Calculated properties

Compound  Space group  Case  Method  Remark  Result  experiment
La2MoN2O2  #187  at 5 gigapascals  revPBE  doubtful  DOS near EF (about ±0.2 eV) 0.236 states/eV per atom; spin polarization near EF -40.63 %; largest local magnetic moment (spin contribution) 0.943 μ_B  -
ordered Cd0.5Zn0.5Te  #156  -  PBE  -  calculated direct band gap 0.619 eV  -
15R-SiC  -  -  PET-OMat-S (machine-learned potential)  -  formation energy -0.26 eV per atom  formation enthalpy -0.34 eV/atom (15R, 298 K)
γ-CuBr  #216  -  r2SCAN  -  calculated Eg 0.87 eV  band gap 3.0 eV (approximate)
Al2NbSbO8  #8  -  r2SCAN  doubtful  harmonic mean of the directional hole effective masses 3.723 mₑ  -
La2O3  P-3m1  on the lattice of Y2O3  PET-OMat-S (machine-learned potential)  -  bulk modulus K 239 GPa  unstrained La2O3 (A-type hexagonal, P-3m1): bulk modulus 113 GPa
zinc-blende Si0.5Ge0.5  #216  -  r2SCAN  -  calculated direct band gap 2.151 eV  -
Mg6ZnSe7  #166  -  PBEsol  -  lowest Γ-point phonon frequency excluding acoustic modes (imaginary reported as negative) 39.45 1/cm  -
AuNi3  #166  at the lattice parameters of AuCu3  PBEsol  -  DOS near EF (about ±0.2 eV) 1.568 states/eV per atom; average band velocity magnitude at EF 2.238 10⁵ m/s; spin polarization near EF -77.24 %; largest local magnetic moment (spin contribution) 0.746 μ_B  -
CdMn2SnO6  #146  at the lattice parameters of CoMn2SnO6  PBE  -  mean nearest-neighbour (NN) spacing 1.980 Å; ⟨dNN⟩ (Cd site, 6-fold coordination) 2.312 Å  -
monoclinic HfO2  -  -  WC  -  calculated direct band gap 4.117 eV  smallest direct gap 5.61 eV (monoclinic, powder, 300 K, diffuse reflectance)
Cd2TeS  P-4m2  -  Stillinger-Weber (force field)  -  lowest Γ-point phonon frequency excluding acoustic modes (imaginary reported as negative) 101.2 1/cm  -